compound; space group; system; theory; result; measured
zircon-type lutetium phosphate; -; P = 8 GPa; DFT (r2SCAN); volume 11.0 Å³ per atom; LuPO4 (I41/amd) at ambient pressure: volume 11.40 Å³/atom (diffraction)
Mg3BN3; P4/mmm; -2.4% uniaxial strain along [110]; DFT (r2SCAN); "lowest optical phonon at the zone centre (negative if imaginary) 146.2 cm⁻¹; mean lattice thermal conductivity at 300 K 17.25 W/(m K); lattice thermal conductivity across the c axis at 300 K 19.45 W/(m K); lattice thermal conductivity along the c axis at 300 K 12.87 W/(m K); mean lattice thermal conductivity at 300 K with a single isotope of each element 17.74 W/(m K)"; -